DFT results

crystal, space group, case, functional, remark, result, experiment
InGa2Al3As6, P3m1, +1.5% biaxial strain in the (0001) plane, r²SCAN, -, lowest optical phonon at the zone centre (negative if imaginary) 36.30 cm⁻¹, -
ordered Ge0.2Si0.8C, No. 156, fixed SnSi4C5 cell, LDA, -, calculated band gap 1.48 eV, -
PtPbSeTe, No. 38, -, rev-vdW-DF2, -, energy of formation -0.13 eV/atom, -
SrS3, Pc, -, PBEsol, doubtful, mean electronic relative permittivity 6.123; long-wavelength refractive index (mean over directions) 2.474, -
GaInS3, No. 36, -, r2SCAN+rVV10, -, calculated band gap 2.27 eV, GaInS3 (P61): band gap = 2.73 eV (imaging spectroscopic ellipsometry)
NiCo2Si3, No. 123, fixed RuCo2Si3 cell, LDA, -, calculated band gap 0.00 eV, -
ordered Ga0.4Al0.6As, No. 160, pressurized to 4 GPa, PBEsol, without LO-TO splitting, top optical phonon 398 cm-1, -
lithium aluminium oxide, No. 166, -, HSE06, -, volume 9.7 Å³/atom, "LiAlO2 (P41212): volume = 10.43 Å³/atom (345 K, diffraction)"
Ru4Cu3NiP4, P-43m, on the lattice of Ru4NiPd3P4, HSE06, doubtful, density of states within about 0.4 eV of the Fermi level 0.324 states/eV per atom, -
Sn2OFBr, No. 67, -, r2SCAN+D3(BJ)-ATM, -, energy of formation -1.59 eV/atom, -
CaWS4, I41/a, -, r²SCAN, -, hole mass (harmonic mean over directions) 1.315 m_e; highest zone-centre vibration of the computed cell 478.5 cm⁻¹, -
Co3Ni, No. 221, pressurized to 6 GPa, r2SCAN+SOC, -, net moment 1.54 μB/atom, -
Ca2Mn2Ge2C, No. 12, -, HSE06, doubtful, volume 19.3 Å³/atom, -
cubic perovskite SrFeO3, Pm-3m, -, WC, -, density of states within about 0.2 eV of the Fermi level 0.226 states/eV per atom; spin polarisation near the Fermi level -28.57 %; largest spin moment on one atom 2.779 μB, "ordered moment = 2.7 μB (cubic perovskite, for Fe, 77 K, stoichiometric, helical order)"
Au2SiS3, No. 36, -, PBEsol, without LO-TO splitting, top optical phonon 535 cm-1, -
rock-salt indium mononitride, -, -, optB88-vdW, -, density of states within about 0.2 eV of the Fermi level 0.158 states/eV per atom; mean Fermi velocity 2.732 10⁵ m/s, -
AlGa2PAs2, No. 119, -, PBEsol, -, volume 21.8 Å³/atom, -
MnP-type NiSi, Pnma, +2.25% uniaxial strain along [010], HSE06, -, calculated band gap 0.00 eV, "unstrained NiSi (Pnma): band gap = 0 eV (metallic, no gap)"
ordered Sr0.75Ca0.25O, No. 221, "+1% [001] uniaxial strain, lateral dimensions fixed", RS-DDH, -, calculated band gap 5.62 eV, -
Ni3InSn2, P6/mmm, "+3% biaxial strain in the (0001) plane, other dimensions held", HSE06, -, lowest optical phonon at the zone centre (negative if imaginary) 82.48 cm⁻¹, -
ordered Mg0.5Zn0.5Se0.5Te0.5, No. 160, -, DD-r2SCANH, -, calculated smallest direct gap 3.076 eV, -
platinum ditelluride, No. 58, -, r²SCAN, -, lowest optical phonon at the zone centre (negative if imaginary) 34.91 cm⁻¹, -
Ti3Mo3Sb2, R32, -, r²SCAN, -, energy of formation -0.36 eV/atom, -
HfCu2, No. 191, -, HSE06, -, energy of formation -0.07 eV/atom, -